orthorhombic yttrium indate by DD-r2SCANH -> calculated band gap 5.33 eV; vs expt.: YInO3 (P63cm): band gap = 3.8 eV (powder, diffuse reflectance edge)
HfSn2S5Se in Cm by PET-MAD-S 1.6+D3(BJ) (machine-learned potential) -> bulk modulus 37 GPa